Calculations on B20 MnSi with LDA yield an average DOS within approximately ±0.2 eV of the Fermi level of 0.914 states/eV per atom, a DOS spin polarization near EF of -11.58 % and a highest spin moment of any atom of 0.718 μB. Measurements on MnSi (P213) find an ordered moment of 0.4 μB (B20, for Mn, approximate, low-temperature helical phase).
With PBEsol, we obtain for neutral H at an interstitial site in C1 N1 Ti2 (Pmmn) (pure-element reservoirs, 32-atom supercell) a formation enthalpy of 1.31 eV.
With PBE, we obtain for a neutral vacancy on the Mo sublattice in orthorhombic MoGe2 (in the molybdenum-rich limit, using a cell of 24 atoms) a formation enthalpy of 2.39 eV.
With PBE+D3, we obtain for a neutral vacancy on the S sublattice (site 2 of 3) in ordered SnS1.5Te0.5 (P3m1) (calculated in a cell of 24 atoms) an average DOS within approximately ±0.4 eV of the Fermi level of 0.276 states/eV per atom.
Calculations on MgZn3O4 (Pm) with SevenNet-0 (machine-learned potential) yield an average volume per atom of 12.4 Å^3/atom.
Calculations on Bi1 Li3 (P6_3/mmc) with HSE06@PBE yield a calculated max. energy gap near EF of 0.844 eV and a calculated energy separation between the highest filled and lowest empty states of 0.844 eV. Experiment gives Bi1 Li3 (Fm-3m) a band gap of 0.7 eV (thermal gap).
With r²SCAN, we obtain for Cd2SSe (R-3m) an average DOS within approximately ±0.4 eV of the Fermi level of 0.058 states/eV per atom.
With PBE, we obtain for C3 Nb1 Ta2(010) surface (Immm) (t_film = 6.7 Å) a surface energy per unit area of 1.51 J m⁻².
With PBEsol, we obtain for Ge2 Ni1 Pd1 (Pmn2_1) a minimum optical phonon frequency ω_min at the Γ point (imaginary modes negative) of 89.80 cm⁻¹.
With HSE06@PBE, we obtain for a sheet of InBr3 (C2/m) (2 layers) an electron affinity (EA) of 4.25 eV.
Calculations on a two-dimensional crystal of 3R-MoSe2 (1 monolayer) with LDA yield a calculated VBM–CBM gap of 1.56 eV. Experimentally, MoSe2 (R3m) has an optical gap of 1.54 eV (nanostructure, 1 layer, photoluminescence).
With PBE, we obtain for Li8Ag4BiSb3 (P-43m) (remark: doubtful: it includes the strain energy of another functional's geometry) an E_mix (ref. Li2AgBi and Li2AgSb, both F-43m) of 1.277 meV per atom.
With PBEsol, we obtain for Pt6 S1 Te5 (Cm) a formation energy per atom of -0.33 eV/atom.
With PBEsol, we obtain for ordered Sn0.5Ge0.5Sb(110) surface (I-42d) (t_film = 8.6 Å) an average DOS within approximately ±0.2 eV of the Fermi level of 0.455 states/eV per atom.
With LDA, we obtain for S2 Se1 Zn3 (Cc) a calculated VBM–CBM gap of 1.83 eV.
With mBJ, we obtain for ordered ZnGe0.5Si0.5N2 (Pc) a calculated max. energy gap near EF of 3.813 eV and a calculated energy separation between the highest filled and lowest empty states of 3.813 eV.